alpha-GeTe [R3m] by DFT (PBEsol) -> lattice constant a 4.163 Å, lattice constant c 10.48 Å, density 6.339 g/cm³, mean distance to the nearest neighbour 2.829 Å, shortest distance from Ge to its first shell of neighbours 2.829 Å, longest distance from Ge to its first shell of neighbours 3.128 Å; vs expt.: a = 4.162, c = 10.672 Å (polycrystal, 295 K, XRD), density 6.14 g/cm³
KBiHf2O6 [Pmm2], uniaxially strained by -1.5% along [010] by DFT (PBE) (remark: doubtful) -> mean electron effective mass 1.31 m_e
NaTiNBr [R3m] by PET-OMat-S (machine-learned potential) -> shear modulus (Hill average) 35.61 GPa, Young's modulus (Hill average) 90.73 GPa, elastic constant C11 148.5 GPa, elastic constant C12 57.65 GPa, elastic constant C13 24.53 GPa, elastic constant C33 108.5 GPa
Ca4Bi2O [I4/mmm], uniaxially strained by +3% along [001] by MACE-MPA-0+D3(BJ) (machine-learned potential) -> volume 26.6 Å³/atom